Simulation summary

r2SCAN gives a neutral Na_Li center in ordered Na₀.₅Li₀.₅HS in C2 (24-atom supercell, elemental reference states) a formation energy of 0.44 eV. SevenNet-0 (machine-learned potential) predicts that a neutral V_Pt center (site 1 of 3) in AlPt₄La₂Ge₃ in P4̄m2 (30-atom supercell, elemental reference states) has a formation energy of 1.11 eV. TM predicts that Au₂Sb in P6₃/mmc has a volume of 21.2 Å³ per atom. HSEsol predicts that Cd4HgSe2Te3 in R3m has a calculated smallest direct gap of 0.595 eV and a hole mass (harmonic mean over directions) of 0.177 m_e. RS-DDH gives Ca₅SrO₆ in C2/m a calculated band gap of 6.00 eV. MACE-MPA-0 (machine-learned potential) gives AgLiTl₂IBrCl₂ in Pmm2 a formation energy of -1.02 eV per atom. HSE06 gives Ge₉C in Cm a calculated band gap of 0.00 eV. r2SCAN gives an Ag_Zn center in ordered Cd₀.₂₅Hg₀.₅Zn₀.₂₅Te in P4̄2m (1 in every 4 substituted) a calculated widest gap near the Fermi level of 0.347 eV and a calculated gap between filled and empty levels of 0.000 eV. HSE06 predicts that zinc-blende BePo in F-43m has a volume of 24.9 Å³ per atom. HSE06 predicts that Cs2SeCl6 in Fm-3m has a volume of 32.7 Å³ per atom. As measured, it has a volume of 30.00 Å³/atom (diffraction). PBEsol gives a neutral Bi_Pd center in BiPd₆O₈ in Fm3̄m (simulation box of 30 atoms) a density of states within about 0.4 eV of the Fermi level of 0.250 states/eV per atom. PBEsol predicts that NiRh₂Ta in I4/mmm has a formation energy of -0.44 eV per atom. LDA gives Nb5VCoRh in Pmm2 (remark: doubtful: it includes the strain energy of another functional's geometry) a formation energy of -0.14 eV per atom. MACE-MPA-0 (machine-learned potential) gives a neutral V_Ge center (site 4 of 6) in ordered Ge₀.₇₅Si₀.₂₅ in R3m (germanium-rich, 72 atoms/cell) a formation energy of 1.82 eV. HSE06 gives the (101̄0) facet of In₃CuPd₂La₃ in P6̄2m (19.7 Å thick film) a density of states within about 0.2 eV of the Fermi level of 0.570 states/eV per atom. r2SCAN predicts that the (100) facet of Pd₂Pt₄Nb in C2/m (8.7 Å thick film) has a mean distance to the nearest neighbour of 2.698 Å, a distance between the film's outermost nuclei of 7.897 Å and a shortest distance between two atoms of 2.665 Å.